{"formula": "SiAs4Se8", "sg": "F-43m, cubic", "xc": "HSE06", "calculated band-gap energy [eV]": 1.03}
{"formula": "Li8GeO6", "sg": "P63cm", "xc": "r2SCAN", "calculated band-gap energy [eV]": 4.39}
{"formula": "Ga5P3Se3", "sg": "Cc, monoclinic", "xc": "DD-RSH-CAM with spin-orbit coupling", "calculated band-gap energy [eV]": 2.30}
{"formula": "Nb2AsS10", "sg": "P2_12_12, orthorhombic", "xc": "DD-r²SCANH with spin-orbit coupling", "calculated band-gap energy [eV]": 2.29}
{"formula": "BaO3", "sg": "Aea2", "xc": "an optimally tuned hybrid with spin-orbit coupling", "calculated band-gap energy [eV]": 6.67}
{"formula": "Li(C2H3N)(BF4)", "sg": "P21/c", "xc": "DD-r²SCANH", "calculated band-gap energy [eV]": 12.21}
{"formula": "Ag2Ga2TeS3", "sg": "C2, monoclinic", "xc": "HSE06", "calculated band-gap energy [eV]": 1.92}
{"formula": "TaVO4", "sg": "I4_1md, tetragonal", "xc": "HSE06", "calculated band-gap energy [eV]": 2.75}
{"formula": "Ag2CdSnTe4", "sg": "I-4, tetragonal", "xc": "HSE06", "calculated band-gap energy [eV]": 0.77}
{"formula": "CaPtF6", "sg": "R-3, rhombohedral", "xc": "HSE06", "calculated band-gap energy [eV]": 4.83}
{"formula": "Ca2Ti3O8", "sg": "C2/m, monoclinic", "xc": "DD-r²SCANH", "calculated band-gap energy [eV]": 5.29}
{"formula": "TlNbSe2", "sg": "P-6m2, hexagonal", "xc": "r2SCAN", "calculated band-gap energy [eV]": 0.00}
{"formula": "SrW2O6", "sg": "Pnma, orthorhombic", "xc": "r²SCANh", "calculated band-gap energy [eV]": 0.00}
{"formula": "Sm4O4Se3", "sg": "Amm2", "xc": "HSE06", "remark": "4f levels left out", "calculated band-gap energy [eV]": 2.13, "expt.": "optical gap 1.9 eV (roughly, at an unstated temperature, by diffuse reflectance)"}
{"formula": "KCu3Te3", "sg": "P2_1/m, monoclinic", "xc": "HSE06", "calculated band-gap energy [eV]": 0.00}
{"formula": "InAl2Sb3", "sg": "Cc, monoclinic", "xc": "r²SCANh", "calculated band-gap energy [eV]": 1.76}
{"formula": "InAsO3", "sg": "R3m, rhombohedral", "xc": "r2SCAN", "calculated band-gap energy [eV]": 3.40}
{"formula": "Hf2Ta2Al3", "sg": "P6/mmm", "xc": "r2SCAN", "calculated band-gap energy [eV]": 0.00}
{"formula": "Mg3Ge2O5(OH)4", "sg": "P31m", "xc": "TASK", "calculated band-gap energy [eV]": 4.83}
{"formula": "spinel Sn3N4", "sg": "Fd-3m", "xc": "G0W0 with spin-orbit coupling", "calculated band-gap energy [eV]": 1.58, "expt.": "band gap 1.6 eV (γ, spinel, direct, approximate)"}
{"formula": "GeSbTe3", "sg": "R-3, rhombohedral", "xc": "vdW-DF-cx", "calculated band-gap energy [eV]": 0.00}
{"formula": "SrGa2Te4", "sg": "Cccm, orthorhombic", "xc": "r²SCAN+rVV10", "calculated band-gap energy [eV]": 0.67, "expt.": "SrGa2Te4 (I4/mcm): band gap 0.93 eV (powder, 295 K, diffuse reflectance)"}
{"formula": "Sr22Nb10O47", "sg": "P1, triclinic", "xc": "r²SCANh", "calculated band-gap energy [eV]": 4.01}
{"formula": "GdV2O4", "sg": "Pnma", "xc": "HSE06", "calculated band-gap energy [eV]": 1.62}
{"formula": "Sr2TmNbO6", "sg": "Imm2, orthorhombic", "xc": "HSE06", "remark": "4f levels left out", "calculated band-gap energy [eV]": 4.54}
{"formula": "c-BN", "xc": "HSE06", "calculated band-gap energy [eV]": 5.81, "expt.": "band gap 6.4 eV (zincblende, 300 K, indirect)"}
{"formula": "MgGa2SnN4", "sg": "Pc, monoclinic", "xc": "DD-r²SCANH with spin-orbit coupling", "calculated band-gap energy [eV]": 2.99}
{"formula": "LaCuSe2", "sg": "P2_1/c, monoclinic", "xc": "HSE06", "calculated band-gap energy [eV]": 1.72}
{"formula": "Li4Ti5V3O16", "sg": "P2/m, monoclinic", "xc": "r²SCAN+U", "calculated band-gap energy [eV]": 0.52}
{"formula": "Na2Sn(C2O4)2", "sg": "C2/c, monoclinic", "xc": "r2SCAN", "calculated band-gap energy [eV]": 3.12}
{"formula": "Ba2Lu2O5", "sg": "Ima2, orthorhombic", "xc": "HSE06", "calculated band-gap energy [eV]": 3.80}
{"formula": "MgSc2O4", "sg": "Fd-3m, cubic", "xc": "HSE06", "calculated band-gap energy [eV]": 5.75}